DFT results

Calculations on K2GeSeTe (P21/m) with DD-RSH-CAM yield a calculated minimum direct band gap of 2.162 eV.

Calculations on strontium peroxide (Immm) (lattice fixed to that of CaO2) with HSE yield a calculated minimum direct band gap of 4.486 eV.

With SCAN0, we obtain for Sr2LaNbO6 (C2/m) a calculated minimum direct band gap of 6.031 eV.

With DSH, we obtain for ScBrI2 (C2/m) (under an applied pressure of 1.5 GPa) a calculated minimum direct band gap of 3.027 eV.

With evGW0@r²SCAN, we obtain for CaMgS2O8 (R-3) a calculated minimum direct band gap of 9.817 eV.

Calculations on ordered AlP0.4As0.2Sb0.4 (R3m) (lattice fixed to that of Ga5P2AsSb2) with HSE yield a calculated minimum direct band gap of 1.236 eV.

With HSE, we obtain for potassium zinc chloride (I4/mmm) a calculated minimum direct band gap of 5.099 eV.

Calculations on Al3As2Sb (Cmc21) with r²SCAN yield a calculated minimum direct band gap of 1.600 eV.

With r²SCAN0, we obtain for PtSiS (Pca21) (under an applied pressure of 15 GPa) a calculated minimum direct band gap of 3.594 eV.

With HSE, we obtain for Pb3Sn2Se4Te (R3m) a calculated minimum direct band gap of 0.393 eV.

With HISS, we obtain for orthorhombic cesium lead bromide (Pnma) (ε_[001] = -0.8%, uniaxial) a calculated minimum direct band gap of 4.146 eV.

With DD-RSH-CAM, we obtain for Li3InAg2At6 (P31m) a calculated minimum direct band gap of 3.786 eV.

With r²SCAN0, we obtain for hafnium silicate (F-43m) a calculated minimum direct band gap of 7.403 eV.

With r²SCAN, we obtain for CdZnGeS4 (I-4) a calculated minimum direct band gap of 2.422 eV.

Calculations on CsLaSe2 (P-3m1) with RS-DDH yield a calculated minimum direct band gap of 3.669 eV.

With revTPSS, we obtain for chalcopyrite CdGeP2 (I-42d) (-0.5% biaxial strain in the (001) plane) a calculated minimum direct band gap of 1.030 eV. Experiment gives CdGeP2 (chalcopyrite, I-42d) a band gap of 1.72 eV (300 K, direct, undoped).

With B1WC, we obtain for LuSi2TaO8 (I-4m2) a calculated minimum direct band gap of 5.130 eV.

Calculations on GaAl2B2N5 (R3m) (biaxial ε∥ = -2.25%, (0001) plane) with HSE yield a calculated minimum direct band gap of 4.916 eV.

Calculations on CaBi2O6 (P-31m) (biaxial ε∥ = -0.5%, (0001) plane) with BLYP+D3(BJ) (remark: doubtful: it relaxed to a cell whose proportions differ from the given one's by over 8%) yield a calculated minimum direct band gap of 0.459 eV.

Calculations on AgCuMgSnTe4 (I-4) (-1% uniaxial strain along [001]) with B3PW91 yield a calculated minimum direct band gap of 1.138 eV.

Calculations on Ba3SnS4 (Pmm2) (under an applied pressure of 6 GPa) with HSE yield a calculated minimum direct band gap of 1.716 eV.

With HSE, we obtain for wurtzite ZnTe (P63mc) (at 0.5 GPa) a calculated minimum direct band gap of 2.306 eV. As measured, ZnTe (P63mc) has a band gap of 2.3 eV (nanostructure, micro-photoluminescence of single nanowires at room temperature).

Calculations on CaBeSe2 (I-42d) with HSE yield a calculated minimum direct band gap of 3.271 eV.

With MS2, we obtain for B20 RuGe (P213) a calculated minimum direct band gap of 0.314 eV. When RuGe (P213) is measured, the band gap is 0.15 eV (B20 cubic, ceramic, electrical resistivity).